Simulation summary

r²SCAN predicts that the (101) face of tetragonal Sr3AlO4F in I4/mcm has a surface energy of 0.90 J/m2. HSEsol predicts that Ca7Sc16SnSe32 in C2/m has a volume of 24.8 Å³/atom. r²SCAN gives rhombohedral Ca2Ir3O8 in R-3m a volume of 13.0 Å³/atom. DD-r2SCANH with spin-orbit coupling predicts that rhombohedral magnesium metastannate in R32 has a calculated band gap of 5.42 eV. When MgSnO3 (phase not stated) is measured, the optical gap is 3.38 eV (film, direct allowed, spray-deposited from 1:1 Mg:Sn solution, annealed at 500 C, Tauc plot). PBE0 predicts that Ruddlesden-Popper Sr2TiO4 in I4/mmm has a calculated band gap of 4.32 eV. In experiments on Sr2TiO4 (I4/mmm), the band gap is 3.5 eV (powder, UV-Vis against BaSO4). r²SCAN gives the (001) face of monoclinic Pt2Bi3Sb in P2_1 a surface energy of 0.65 J/m2. GGA-PBEsol predicts that PtAs in P-3m1 has a net moment of 0.00 μB/atom. r²SCAN predicts that trigonal FeCoSi in P-3m1 has a volume of 10.7 Å³/atom. r2SCAN+rVV10 predicts that the (210) face of half-Heusler YNiBi (spin polarisation off) has a surface energy of 1.49 J/m2. HSE06 predicts that Ba2HfO4 in Pbam has a calculated band gap of 4.41 eV. the study of adsorption in the RPA (on RPBE's orbitals and structures) gives the (31-1) face of monoclinic Hf2Mo2C3 in C2/m an energy of CO on one atom less that at its best other site, in the RPA of -0.02 eV. r²SCAN gives orthorhombic Mn11Sb8 in Pmn2_1 an energy of formation of -0.03 eV/atom. HSE06 gives AgMg2InS4 in Pmn21 a calculated band gap of 2.90 eV. r2SCAN+rVV10 gives rhombohedral ScIn3S6 in R3 a density of 4.43 g/cm³, an energy above competing phases of 29 meV/atom and a cohesive energy of 4.17 eV/atom. RPBE predicts that the (001) surface of LiFe6Ga6 in Immm (slab: large) has an adsorption energy of N by RPBE of 0.10 eV. r²SCAN gives the (110) face of tetragonal dihafnium silicide in I4/mcm a surface energy of 2.66 J/m2.